We ran PBEsol on AlNaSe₂ (I-42d, no. 122) and found that its energy of formation is -1.0 eV per atom.
When a neutral Cl-on-S antisite in Mn2SCl2 (C2/m) (30-atom cell) is calculated with r²SCAN+rVV10 (remark: doubtful), the net spin moment of the cell is 0.000 μB and the largest spin moment on one atom is 4.425 μB.
When the point defect Bi_Ti (next to 6 N) in Al₂Ti₅CN₂ (R-3m, no. 166) (sublattice concentration 1/20) is calculated with PET-MAD-S 1.6 (machine-learned potential), the substitution energy is 9.5 eV.
We ran PBEsol+D3(BJ) on the (1 0 0) Au₂RbPSe₄ surface (I222, no. 23) (d_slab = 12.8 Å) (remark: doubtful: it includes the strain energy of another functional's geometry) and found that its surface energy is 0.5 J/m².
We ran PET-OMat-S (machine-learned potential) on Co₈V₅ (R-3m, no. 166) and found that its lowest optical phonon at the zone centre (negative if imaginary) is 61.84 cm⁻¹.
We ran MGGAC on the point defect I_Te (next to 1 Mo and 2 Ta) in Mo₃TaSe₆Te₂ (P1, no. 1) (sublattice concentration 1/4) and found that its density of states within about 0.4 eV of the Fermi level is 0.205 states/eV per atom.
We ran rev-vdW-DF2 on the (0 0 1) scheelite-type MoCaO₄ surface (I4₁/a, no. 88) (d_slab = 8.5 Å) and found that its electron affinity is 4.3 eV.
We ran PBEsol on Hg₈Be₂Se₆Te₃S (C2, no. 5) and found that its calculated band gap is 0.0 eV.
We ran PBEsol on Ni₂RhTa (P4/mmm, no. 123) and found that its bulk modulus is 260 GPa.
When Co₃Ir₆ScZr₂ (C2/m, no. 12) is calculated with r2SCAN, the net moment is 0.6 μB per atom.
When the point defect V_Br⁰ in InCsBr₂ (C2/c, no. 15) (32-atom cell, chemical potentials of the pure elements) is calculated with LDA (remark: doubtful: it includes the strain energy of another functional's geometry), the defect formation energy is 3.7 eV.
We ran HSE03 on the (0 0 1) Pb₂SSe surface (P4/nmm, no. 129) (d_slab = 12.3 Å) and found that its calculated band gap is 1.4 eV. Measurements on bulk PbS0.5Se0.5 (alloy, Fm-3m) find a band gap of 0.33 eV (300 K).
We ran PBEsol on the (001) surface of NbV2Ga2 (C2/m) (14.5 Å film) and found that its surface energy is 2.7 J/m².
When Zr₄GeSi (P4/mcc, no. 124) is calculated with PET-OMat-S (machine-learned potential), the energy of formation is -0.8 eV per atom.
We ran PET-OMat-S+D3(BJ) (machine-learned potential) on BiSb₃Se₄Te₂ (Cm, no. 8) and found that its volume is 29 Å³ per atom.
We ran PET-MAD-S 1.6 (machine-learned potential) on the (11-20) surface of Ag3Cu2Al2 (R3m) (7.0 Å film) and found that its surface energy is 1.2 J/m².